Experimentally, Bi2Ga4O9 (Pbam) has a band gap of 2.75 eV (powder). According to r2SCANh, mullite-type Bi₂Ga₄O₉ has a calculated direct gap Eg^dir of 4.23 eV, a calculated band gap in the presence of spin-orbit coupling of 4.04 eV, a crystallographic density Dx of 7.20 g cm⁻³ and an energy relative to the most stable decomposition products of -23 meV per atom. According to r2SCANh, BaPd(TeO₃)₂ (C2/m, no. 12) has a calculated direct gap Eg^dir of 3.20 eV, a calculated band gap in the presence of spin-orbit coupling of 2.91 eV, a crystallographic density Dx of 5.39 g cm⁻³ and an energy relative to the most stable decomposition products of 48 meV per atom.